Within mBJ, KMgH3 [Pm-3m] (-0.75% uniaxial strain along [111]) is found to have an orientationally averaged effective hole mass (harmonic average) of 1.121 m₀. Experiment gives unstrained ZnTe (F-43m) a hole mass of 0.68 m_e, a shear modulus of 23.4 GPa, a Young's modulus of 61.1 GPa and a Poisson's ratio of 0.31. Within DFT-PBEsol, ZnTe (zinc telluride) [F-43m] ([111] axis strained uniaxially by +3%) is found to have an orientationally averaged effective hole mass (harmonic average) of 0.181 m₀, a G<sub>Hill</sub> of 23.89 GPa, a modulus of elasticity (Hill average) of 61.34 GPa, a ΔE vs. the undeformed cell of 5.258 meV/atom and a Poisson's ratio (Voigt–Reuss–Hill average) of 0.284. AsK4PZn [R3m] was studied in DFT-PBEsol (remark: doubtful), where its orientationally averaged effective hole mass (harmonic average) equals 2.272 m₀. Within DFT-PBEsol, γ-magnesium orthogermanate (under biaxial strain of +2.25% in the (001) plane, other dimensions fixed) (remark: doubtful) is found to have an orientationally averaged effective hole mass (harmonic average) of 0.884 m₀. rutile tin dioxide [P4<sub>2</sub>/mnm] (under biaxial strain of -2.4% in the (001) plane, other dimensions fixed) was studied in PBE+rVV10L, where its orientationally averaged effective hole mass (harmonic average) equals 1.335 m₀. barium copper selenide (BaCu<sub>2</sub>Se<sub>2</sub>) [I4/mmm] (biaxial ε<sub>∥</sub> = -0.5%, (001) plane) was studied in DFT-r2SCAN (remark: doubtful), where its orientationally averaged effective hole mass (harmonic average) equals 0.364 m₀. CaN2Sn [R-3m] was studied in AM05 (remark: doubtful: the gap is so narrow that the bands may be inverted), where its orientationally averaged effective hole mass (harmonic average) equals 0.790 m₀. Experimentally, unstrained BAs (cubic, F-43m) has a Young's modulus of 388 GPa (single crystal). Experimentally, unstrained BAs (zinc blende, F-43m) has a shear modulus of 128 GPa (single crystal, from measured elastic constants). zinc-blende boron arsenide (biaxial ε<sub>∥</sub> = -2.4%, (001) plane) was studied in DFT-PBEsol, where its orientationally averaged effective hole mass (harmonic average) equals 0.226 m₀, its G<sub>Hill</sub> equals 134.1 GPa, its modulus of elasticity (Hill average) equals 315.6 GPa, its ΔE vs. the undeformed cell equals 16.30 meV/atom and its avg. in-plane stress (+ = tension) equals -8.190 GPa. NaN<sub>3</sub> (sodium azide) [R-3m] was studied in WC, where its orientationally averaged effective hole mass (harmonic average) equals 2.259 m₀. Within DFT-PBEsol, Na2LiCo3O6 [C2/m] (remark: doubtful) is found to have an orientationally averaged effective hole mass (harmonic average) of 4.290 m₀. potassium yttrium selenide (KYSe<sub>2</sub>) [R-3m] (constrained to the KYS<sub>2</sub> lattice) was studied in WC, where its orientationally averaged effective hole mass (harmonic average) equals 0.380 m₀. ordered In<sub>0.5</sub>Ga<sub>0.5</sub>P [P3m1] was studied in DFT (LDA), where its orientationally averaged effective hole mass (harmonic average) equals 0.175 m₀. K2NaRhF6 [Fm-3m] was studied in DFT (LDA), where its orientationally averaged effective hole mass (harmonic average) equals 5.850 m₀. antifluorite rubidium selenide [Fm-3m] (biaxial ε<sub>∥</sub> = -0.75%, (001) plane) was studied in DFT-PBEsol (remark: doubtful), where its orientationally averaged effective hole mass (harmonic average) equals 2.284 m₀. Within DFT-PBEsol, Al<sub>2</sub>InBN<sub>4</sub> [P-42m] (uniaxially strained by +2% along [001], zero transverse strain) is found to have an orientationally averaged effective hole mass (harmonic average) of 0.524 m₀, a ΔE vs. the undeformed cell of 3.642 meV/atom and a uniaxial stress σ (positive in tension) of 6.059 GPa. Measurements on ZnO (hexagonal, P63mc) at ambient pressure find a shear modulus of 45 GPa (293 K, polycrystal average from single-crystal data). Measurements on ZnO (wurtzite, P63mc) at ambient pressure find a hole mass of 0.59 m_e (single value) and a Young's modulus of 124 GPa. rock-salt zinc oxide (under 3 GPa pressure) was studied in DFT-PBEsol, where its orientationally averaged effective hole mass (harmonic average) equals 0.749 m₀, its G<sub>Hill</sub> equals 73.43 GPa, its modulus of elasticity (Hill average) equals 196.4 GPa, its elastic stiffness constant C<sub>11</sub> equals 281.7 GPa and its elastic stiffness constant C<sub>12</sub> equals 160.4 GPa.